MnPd2Pt9 [P4/mmm, no. 123] | HSE06 hybrid DFT (remark: doubtful) | net moment 0.81 μB per atom
V2PdAu [P4/mmm, no. 123], keeping the V2PdCu lattice | DFT (PBEsol) | elastic constant C13 242.8 GPa | elastic constant C33 475.6 GPa | elastic constant C44 177.3 GPa | Poisson's ratio (Hill average) 0.323
Hf4Pt4Zn3Cd [P-1, no. 2], (010)-plane biaxial strain: +1.2% | AM05 | density of states within about 0.4 eV of the Fermi level 0.430 states/eV per atom
ScMn2B6 [Immm, no. 71], non-spin-polarized | DFT-LDA | density of states within about 0.4 eV of the Fermi level 0.480 states/eV per atom
V2PdNi3 [P4/mmm, no. 123] | DFT (PBEsol) | density of states within about 0.2 eV of the Fermi level 1.110 states/eV per atom | shear modulus (Hill average) 78.89 GPa | Young's modulus (Hill average) 211.8 GPa | elastic constant C11 372.6 GPa | elastic constant C12 119.8 GPa | elastic constant C13 177.3 GPa
Al4As3Sb [R3m, no. 160], -2% strain applied along the [0001] axis | HSE06 hybrid DFT | volume 24.1 Å³ per atom
BaLiSeF [P4/nmm] | r2SCAN-L | volume 21.3 Å³ per atom
C5H8F4N2O [C2/c] | rVV10 | volume 8.7 Å³ per atom [observed: volume 9.04 Å³/atom (93 K, diffraction)]
Rh2Ga2Sn [P-3m1] | HISS | density of states within about 0.2 eV of the Fermi level 0.310 states/eV per atom
SrInAlF6 [P312, no. 149] | rMS-RPBEl | volume 19.6 Å³ per atom
Pr2Zr2O5S2 [I4/mmm, no. 139], 2.5 GPa | r2SCAN meta-GGA | net moment 0.36 μB per atom
Na2FeC5N6H4O3 [Pnnm, no. 58] | DFT (PBEsol) (remark: without LO-TO splitting) | top optical phonon 3677 cm⁻¹ [observed: highest zone-centre phonon 3630 cm⁻¹ (FTIR)]
Cr3W3Ge2 [R32, no. 155] | r2SCAN meta-GGA | volume 13.6 Å³ per atom
ilmenite-type MgGeO3 [R-3, no. 148], +1% strain along the [0001] axis, no transverse cell relaxation | DFT (PBEsol) | hole mass (harmonic mean over directions) 1.839 m_e | energy relative to the unstrained cell 0.715 meV/atom | uniaxial stress, positive in tension 2.861 GPa
WS2 [P-6m2, no. 187], 0.5 GPa | HSE06+D3 | theoretical band gap 1.70 eV [observed: WS2 (P-6m2): optical gap 2.02 eV (film, 1 layer, photoluminescence band centre)]
SrAu2GeS2Se2 [P1, no. 1] | DFT (PBEsol) (remark: doubtful: it relaxed to a cell whose proportions differ from the given one's by over 8%) | hole mass (harmonic mean over directions) 0.537 m_e | energy relative to the C2 order -5.642 meV/atom